Volume: calculated and measured

BaNdCo2O5 (Pmmm): calculated: r2SCAN meta-GGA 13.07 Å³/atom | expt.: 13.04 Å³/atom (diffraction)
C12H23NO6 (P1): calculated: r2SCAN+rVV10 8.35 Å³/atom | expt.: 8.85 Å³/atom (170 K, diffraction)
C24H16Cl2Cu2N2O2 (P-1): calculated: r2SCAN+rVV10 9.94 Å³/atom | expt.: 10.39 Å³/atom (293 K, diffraction)
Sr2ZnMoO6 (I4/m): calculated: r2SCAN meta-GGA 12.41 Å³/atom; MACE-MPA-0 (machine-learned potential) 12.95 Å³/atom; DFT (PBE) 12.77 Å³/atom; HSE06 hybrid DFT 12.38 Å³/atom; DFT (PBEsol) 12.31 Å³/atom | expt.: 12.46 Å³/atom (diffraction)